Computed values

HSE06@PBE predicts that rhombohedral Y₃AlO₆ (R3) (-0.8% biaxial strain in the (0001) plane) has a calculated band gap of 6.54 eV.
TPSS gives AlVO2Se2 (Cmmm) a calculated band gap of 0.00 eV.
DFT-r2SCAN predicts that tetragonal AgIn₃ (I4/mmm) (+2% biaxial strain in the (001) plane) has a calculated band gap of 0.00 eV.
HSE06+D3(BJ) gives cubic cesium lead fluoride (Pm-3m) a calculated band gap of 4.03 eV.
mBJ predicts that SiCO4 (C2) (at 7.5 GPa) has a calculated band gap of 6.84 eV.
In the lab, unstrained NaF (Fm-3m) shows a band gap of 11.5 eV. GW (G0W0 from PBE) gives rock-salt sodium fluoride (Fm-3m) (-0.75% biaxial strain in the (111) plane) a calculated band gap of 10.69 eV.
PBE+D3(BJ) predicts that monoclinic zirconium tetrachloride (P2/c) has a calculated band gap of 3.59 eV.
In the lab, SrTiO3 (perovskite) shows a band gap of 3.2 eV (indirect, approximate). PBE0 gives hexagonal strontium titanate (P6₃/mmc) a calculated band gap of 4.11 eV.
GLLB-SC predicts that hexagonal W₂SSe₃ (P-6m2) (P-6m2 order with 20% unlike pairs) has a calculated band gap of 0.88 eV.
In the lab, unstrained Co9S8 (Fm-3m) shows a band gap of 0 eV (metallic, no gap). WC predicts that Co9S8 (Fm-3m) (-2% biaxial strain in the (001) plane) has a calculated band gap of 0.00 eV.
DFT (LDA) predicts that rhombohedral Ge₃Hf₃N₈ (R3) has a calculated band gap of 1.22 eV.
mBJ gives orthorhombic In₄PAs₂Sb (Pmm2) a calculated band gap of 0.40 eV.